Relaxed structures from a DFT study of Gd on Si's site in HfSiO4 (I41/amd)

They can include metastable forms and reference structures, such as a clean host or a free molecule. Learned potentials proposed many of the starting structures, and made any amorphous part.

A periodic cell (GdHf16O64Si15, charge -1), relaxed in DD-RSH-CAM with forces of up to 0.29 eV/Å left:
96
Lattice="6.5812 -6.5812 5.9708 6.5812 6.5812 5.9708 -6.5812 -6.5812 5.9708" pbc="T T T"
O 1.2 -1.602 2.645
O -1.216 -1.559 2.655
Si -0.002 -1.627 3.721
Hf 3.241 1.646 3.815
O 3.305 -0.442 4.143
O 3.296 -2.847 4.151
O -0.009 -2.853 4.783
O 0.005 -0.454 4.843
Hf -0.021 -4.936 5.207
Si 3.295 -1.641 5.219
O -4.475 -4.938 5.589
O -2.092 -4.935 5.642
O 2.067 -4.937 5.642
O 4.485 -4.934 5.612
O 4.527 1.646 5.668
O 2.127 1.647 5.765
O 2.095 -1.654 6.298
O 4.496 -1.616 6.295
Hf 6.59 -1.637 6.591
Hf 6.589 4.928 6.592
Si -3.314 -4.936 6.718
Si 3.288 -4.936 6.692
Hf -0.003 -1.656 6.68
O 6.612 -6.293 6.761
O 6.618 -3.579 6.76
Si 3.345 1.646 6.78
O -0.029 -6.134 7.087
O -0.028 -3.739 7.087
O 6.587 0.448 7.126
O 6.588 2.843 7.126
O -3.34 -6.149 7.781
O 3.342 -6.129 7.785
O -3.34 -3.723 7.781
O 3.342 -3.743 7.785
O 3.346 0.432 7.844
O 3.347 2.86 7.844
Hf -3.32 -8.216 8.203
Hf 3.3 -8.226 8.204
Si -0.071 -4.936 8.176
Gd 6.361 -4.935 8.243
Hf 3.3 -1.645 8.203
Si 6.583 1.646 8.211
O -1.219 -8.158 8.548
O -1.219 -1.713 8.548
O 1.217 -8.121 8.555
O 1.218 -1.753 8.555
O 5.366 -1.733 8.624
O 7.781 -1.687 8.616
O -1.252 -4.936 9.268
O 1.134 -4.937 9.252
O 5.375 1.645 9.294
O 7.759 1.646 9.324
Si -0.004 -8.16 9.607
O 7.87 -4.934 9.583
Si -0.003 -1.713 9.607
Hf 3.163 -4.936 9.698
Si 6.579 -1.664 9.692
Hf 3.302 1.646 9.731
Hf 9.845 1.646 9.717
O 5.087 -4.937 9.828
O 3.291 -9.417 10.106
O 3.233 -7.011 10.098
O 3.234 -2.861 10.098
O 9.886 -2.847 10.113
O 3.292 -0.456 10.105
O 9.879 -0.442 10.123
O 0.002 -9.396 10.59
O 0.004 -0.476 10.59
O -0.007 -6.984 10.732
O -0.008 -2.888 10.732
O 6.584 -2.837 10.815
O 6.572 -0.438 10.754
Hf 0.023 -11.517 11.092
Si 3.283 -8.207 11.179
Hf -0.016 -4.936 11.196
Si 3.283 -1.665 11.179
Si 9.876 -1.648 11.19
Hf 6.569 -4.936 11.34
O 2.138 -4.936 11.601
O 4.669 -4.937 12.126
O 2.082 -8.194 12.253
O 4.486 -8.204 12.256
O 2.081 -1.677 12.251
O 4.485 -1.667 12.256
O 11.077 -1.675 12.266
O 8.676 -1.637 12.269
Hf 6.578 -1.635 12.651
Si 3.265 -4.936 12.793
O 6.688 -6.183 13.161
O 6.686 -3.689 13.16
O 3.14 -6.155 13.852
O 3.14 -3.716 13.851
Hf 3.261 -8.237 14.174
Si 6.601 -4.936 14.184
O 5.361 -4.937 15.216
O 7.814 -4.934 15.254

A periodic cell (GdHf16O64Si15, charge -1), relaxed in r2SCAN with forces of up to 0.16 eV/Å left:
96
Lattice="6.5812 -6.5812 5.9708 6.5812 6.5812 5.9708 -6.5812 -6.5812 5.9708" pbc="T T T"
O 1.22 -1.628 2.649
O -1.21 -1.511 2.647
Si 0.01 -1.618 3.724
Hf 3.155 1.646 3.754
O 3.282 -0.427 4.14
O 3.325 -2.863 4.165
O -0.019 -2.862 4.774
O 0.024 -0.443 4.85
Hf -0.021 -4.936 5.209
Si 3.304 -1.637 5.218
O -4.453 -4.936 5.55
O -2.073 -4.936 5.644
O 2.067 -4.937 5.657
O 4.542 -4.935 5.654
O 2.103 1.646 5.714
O 4.525 1.646 5.651
O 2.093 -1.674 6.299
O 4.517 -1.613 6.295
Hf 6.603 -1.642 6.619
Hf 6.603 4.933 6.619
Si -3.317 -4.936 6.708
Si 3.298 -4.936 6.69
Hf 0.002 -1.652 6.686
Si 3.33 1.645 6.747
O 6.743 -6.287 6.789
O 6.747 -3.583 6.788
O -0.046 -6.144 7.084
O -0.046 -3.728 7.085
O 6.592 0.436 7.138
O 6.591 2.856 7.139
O -3.357 -6.159 7.77
O 3.399 -6.132 7.792
O -3.357 -3.713 7.771
O 3.398 -3.74 7.793
O 3.338 0.42 7.815
O 3.339 2.87 7.816
Hf -3.312 -8.221 8.201
Hf 3.296 -8.231 8.2
Si -0.121 -4.936 8.172
Gd 6.089 -4.933 8.182
Hf 3.296 -1.64 8.2
Si 6.595 1.646 8.218
O -1.23 -8.147 8.557
O 1.228 -8.103 8.564
O 1.228 -1.768 8.564
O 5.371 -1.78 8.618
O -1.23 -1.725 8.557
O 7.801 -1.662 8.619
O 1.099 -4.936 9.244
O -1.312 -4.936 9.259
O 5.367 1.645 9.287
O 7.776 1.646 9.338
O 7.754 -4.937 9.473
Si -0.005 -8.163 9.619
Si -0.004 -1.709 9.62
Hf 3.104 -4.936 9.709
Si 6.591 -1.673 9.695
Hf 3.31 1.645 9.708
Hf 9.864 1.646 9.717
O 5.018 -4.936 9.946
O 3.315 -9.425 10.099
O 3.211 -7.005 10.095
O 3.211 -2.867 10.094
O 9.862 -2.863 10.11
O 3.314 -0.446 10.098
O 9.907 -0.427 10.136
O -0.003 -9.426 10.579
O -0.002 -0.446 10.58
O -0.008 -6.978 10.745
O -0.008 -2.894 10.744
O 6.563 -0.429 10.746
O 6.605 -2.848 10.819
Hf 0.074 -11.517 11.088
Si 3.289 -8.204 11.176
Hf -0.044 -4.936 11.201
Si 3.289 -1.667 11.176
Si 9.886 -1.654 11.189
Hf 6.57 -4.936 11.328
O 2.131 -4.935 11.609
O 4.719 -4.937 12.23
O 2.083 -8.184 12.251
O 4.503 -8.186 12.251
O 2.083 -1.688 12.251
O 4.503 -1.685 12.25
O 11.098 -1.677 12.266
O 8.674 -1.617 12.27
Hf 6.583 -1.639 12.657
Si 3.27 -4.936 12.802
O 6.723 -6.202 13.171
O 6.722 -3.67 13.171
O 3.117 -6.165 13.858
O 3.118 -3.707 13.858
Hf 3.269 -8.231 14.172
Si 6.595 -4.936 14.177
O 5.346 -4.936 15.21
O 7.833 -4.936 15.236

A periodic cell (GdHf16O64Si15, charge +2, atomic moments summing to 0.9 μB), relaxed in r2SCAN with forces of up to 0.62 eV/Å left:
96
Lattice="6.5812 -6.5812 5.9708 6.5812 6.5812 5.9708 -6.5812 -6.5812 5.9708" pbc="T T T"
O -1.208 -1.659 2.631
O 1.193 -1.594 2.635
Si -0.011 -1.652 3.741
O 1.409 1.202 3.665
Hf 3.411 1.514 3.902
O 3.263 -2.925 4.132
O 3.361 -0.523 4.147
O -0.003 -2.899 4.78
O -0.102 -0.496 4.88
Hf 0.007 -4.929 5.223
Si 3.232 -1.717 5.218
O 4.455 -5.076 5.551
O -2.188 -4.934 5.595
O 2.047 -4.947 5.631
O 4.601 1.616 5.69
O 2.169 1.658 5.804
O -4.791 -4.984 6.063
O 2.024 -1.688 6.306
O 4.431 -1.587 6.285
Hf 6.464 -1.537 6.515
Si 3.288 -4.972 6.687
O 6.134 -3.564 6.737
Hf -0.022 -1.643 6.745
Hf 6.577 4.814 6.748
Si -3.303 -5.019 6.754
Si 3.409 1.637 6.796
O -0.031 -6.122 7.099
O -0.035 -3.702 7.119
O 6.624 0.449 7.09
O 6.623 2.845 7.132
O -3.173 -6.214 7.822
O 3.239 -6.17 7.788
O -3.349 -3.769 7.841
O 3.33 -3.749 7.768
O 3.427 2.863 7.843
O 3.371 0.416 7.852
O 5.865 -5.709 8.033
Hf -3.28 -8.266 8.194
Hf 3.288 -8.228 8.196
Si -0.003 -4.915 8.189
Gd 7.53 -3.966 8.219
Hf 3.264 -1.666 8.208
Si 6.619 1.615 8.207
O -1.211 -8.171 8.528
O 1.23 -8.111 8.534
O 7.768 -1.678 8.568
O 5.332 -1.587 8.59
O -1.204 -1.574 8.681
O 1.205 -1.576 8.674
O 5.413 -5.169 9.156
O -1.175 -4.897 9.303
O 1.224 -4.909 9.26
O 5.408 1.609 9.29
O 7.825 1.601 9.276
Si 0.008 -8.112 9.578
Hf 3.24 -4.964 9.664
Si 6.532 -1.609 9.664
Hf 3.352 1.63 9.657
Hf 9.872 1.607 9.661
Si 0.01 -1.536 9.78
O 3.245 -9.482 10.127
O 3.289 -7.042 10.117
O 3.284 -2.872 10.075
O 9.849 -2.912 10.103
O 9.842 -0.474 10.074
O 3.236 -0.417 10.156
O 6.63 -3.004 10.513
O 0.032 -9.347 10.581
O -0.017 -6.932 10.697
O 0.015 -2.814 10.804
O 6.58 -0.466 10.792
O -0.011 -0.37 10.952
Hf -0.107 -11.337 11.084
Si 3.261 -8.265 11.2
Hf 6.736 -5.037 11.238
Hf 0.069 -4.886 11.168
Si 3.277 -1.672 11.183
Si 9.868 -1.686 11.173
O 4.571 -4.941 11.498
O 2.124 -4.938 11.574
O 4.529 -1.711 12.21
O 8.649 -1.69 12.24
O 2.03 -8.289 12.266
O 4.474 -8.28 12.303
O 2.075 -1.67 12.292
O 11.088 -1.657 12.263
Si 3.381 -4.939 12.62
Hf 6.586 -1.625 12.662
O 6.635 -6.142 13.125
O 6.645 -3.693 13.062
O 3.343 -6.161 13.707
O 3.336 -3.743 13.722
Hf 3.355 -8.18 14.176
Si 6.646 -4.891 14.163
O 5.386 -4.9 15.197
O 7.84 -4.898 15.285

A periodic cell (GdHf16O64Si15, charge +2, atomic moments summing to 0.9 μB), relaxed in r2SCAN with forces of up to 0.29 eV/Å left:
96
Lattice="6.5812 -6.5812 5.9708 6.5812 6.5812 5.9708 -6.5812 -6.5812 5.9708" pbc="T T T"
Gd 0.971 0.702 2.23
O -1.279 -1.765 2.626
O 1.164 -1.575 2.6
Si -0.081 -1.628 3.692
Hf 3.4 1.757 3.928
O 3.233 -2.831 4.117
O 3.231 -0.386 4.153
O -0.046 -0.142 4.385
O 0.003 -2.747 4.849
Hf 0.006 -4.941 5.225
Si 3.253 -1.617 5.22
O -2.121 -4.937 5.627
O 4.438 -4.833 5.567
O 2.033 -4.936 5.672
O 4.587 1.666 5.721
O 2.172 1.608 5.831
O -4.665 -4.983 5.926
O 2.037 -1.599 6.293
O 4.477 -1.643 6.302
Hf 6.455 4.811 6.55
Si 3.283 -4.924 6.707
O 6.141 -6.351 6.781
Si -3.261 -4.885 6.758
Hf -0.013 -1.702 6.758
Hf 6.551 -1.6 6.756
Si 3.405 1.637 6.838
O -0.045 -6.179 7.143
O -0.039 -3.76 7.131
O 6.623 2.816 7.113
O 6.609 0.416 7.161
O 6.335 -3.772 7.276
O 3.348 -6.129 7.812
O -3.223 -3.684 7.833
O 3.273 -3.726 7.817
O -3.331 -6.118 7.858
O 3.406 0.415 7.882
O 3.338 2.857 7.888
Hf -3.25 -8.284 8.219
Hf 3.251 -8.237 8.225
Si -0.027 -4.973 8.212
Hf 3.289 -1.641 8.219
Si 6.602 1.646 8.23
O 5.797 -4.229 8.423
O 1.219 -1.78 8.576
O -1.228 -1.718 8.567
O 5.348 -1.59 8.632
O -1.226 -8.283 8.685
O 1.194 -8.271 8.67
O 7.77 -1.691 8.653
O -1.193 -4.982 9.331
O 1.205 -4.977 9.286
O 5.394 1.678 9.318
O 7.816 1.681 9.299
Si -0.007 -1.765 9.623
Hf 3.171 -4.93 9.671
O 7.954 -4.49 9.685
Si 6.547 -1.641 9.733
Hf 3.312 1.642 9.719
Hf 9.872 1.669 9.672
Si -0.003 -8.318 9.772
O 3.266 -7.012 10.097
O 3.284 -2.86 10.128
O 9.932 -2.789 10.134
O 3.244 -0.422 10.147
O 9.83 -0.378 10.115
O 3.224 -9.466 10.181
O 0.017 -0.526 10.619
O -0.03 -2.959 10.727
O 0.001 -7.061 10.818
O 6.574 -0.399 10.786
O -0.004 -9.509 10.896
O 6.438 -2.807 10.871
Hf -0.104 -11.674 11.147
Si 3.264 -8.213 11.208
Hf 0.048 -5.008 11.222
Si 3.252 -1.638 11.216
Si 9.802 -1.589 11.201
Hf 6.762 -4.832 11.309
O 4.566 -4.927 11.438
O 2.121 -4.951 11.585
O 4.522 -8.173 12.233
O 2.065 -8.22 12.318
O 10.996 -1.719 12.273
O 2.026 -1.623 12.286
O 4.463 -1.606 12.319
O 8.592 -1.618 12.285
Si 3.398 -4.945 12.61
Hf 6.545 -1.645 12.735
O 6.623 -6.195 13.078
O 6.623 -3.741 13.163
O 3.356 -6.141 13.716
O 3.363 -3.728 13.706
Hf 3.272 -8.199 14.183
Si 6.628 -5 14.198
O 5.375 -4.993 15.235
O 7.827 -5.001 15.299
